DFT results

CuSc2O in #160, +1.5% isotropic strain within the (0001) plane by r2SCAN => a 3.215 Å, cell parameter along the c axis 19.88 Å, mass per unit volume 4.745 g/cm^3, mean distance to the closest neighbouring atom 2.376 Å, minimum first-shell distance around Sc 2.237 Å, distance from scandium to the furthest atom in its first coordination sphere 2.323 Å
L12-ordered Fe3Pt by r2SCAN => a 3.745 Å, mass per unit volume 11.47 g/cm^3, mean distance to the closest neighbouring atom 2.648 Å, minimum first-shell distance around Pt 2.648 Å, distance from platinum to the furthest atom in its first coordination sphere 2.648 Å [experimental value: a = 3.76 Å (cP4)]
CaMg2Bi2 in #164, -0.75% isotropic strain within the (0001) plane by r2SCAN => a 4.712 Å, cell parameter along the c axis 7.736 Å, mass per unit volume 5.656 g/cm^3, mean distance to the closest neighbouring atom 2.981 Å, minimum first-shell distance around Bi 2.900 Å, distance from bismuth to the furthest atom in its first coordination sphere 3.307 Å [experimental value: unstrained CaMg2Bi2 (Al2CaSi2 type, P-3m1): density = 5.8 g/cm³ (direct density measurement); unstrained CaMg2Bi2 (P-3m1): a = 4.724, c = 7.651 Å (173 K, diffraction)]
CuAu-ordered CuAlSe2, uniaxial [110] strain of +1.6% by HSE06+D3 => a 3.898 Å, cell parameter along the c axis 5.701 Å, mass per unit volume 4.764 g/cm^3, mean distance to the closest neighbouring atom 2.460 Å, minimum first-shell distance around Cu 2.460 Å, distance from copper to the furthest atom in its first coordination sphere 2.792 Å [experimental value: unstrained CuAlSe2 (chalcopyrite, I-42d): density = 4.7 g/cm³]
Na2MnSnS4 in #82 by HSE06 => a 6.375 Å, cell parameter along the c axis 10.22 Å, mass per unit volume 2.780 g/cm^3, mean distance to the closest neighbouring atom 2.500 Å, minimum first-shell distance around Sn 2.398 Å, distance from tin to the furthest atom in its first coordination sphere 2.398 Å
defect chalcopyrite MnGa2Se4 by HSE06 => a 5.747 Å, cell parameter along the c axis 10.85 Å, mass per unit volume 4.729 g/cm^3, mean distance to the closest neighbouring atom 2.444 Å, minimum first-shell distance around Se 2.423 Å, distance from selenium to the furthest atom in its first coordination sphere 2.571 Å [experimental value: a = 5.676, c = 10.76 Å (diffraction)]
CoPdP in #129 by r2SCAN => a 3.583 Å, cell parameter along the c axis 5.802 Å, mass per unit volume 8.754 g/cm^3, mean distance to the closest neighbouring atom 2.238 Å
1T-TaSe2 in P-3m1, -2% uniaxial strain along [1-100] by r²SCAN+D3(BJ) => a 3.434 Å, cell parameter along the c axis 6.304 Å, mass per unit volume 8.640 g/cm^3, mean distance to the closest neighbouring atom 2.579 Å, minimum first-shell distance around Ta 2.579 Å, distance from tantalum to the furthest atom in its first coordination sphere 2.589 Å [experimental value: unstrained TaSe2 (1T, P-3m1): a = 3.477, c = 6.272 Å, density = 8.569 g/cm³]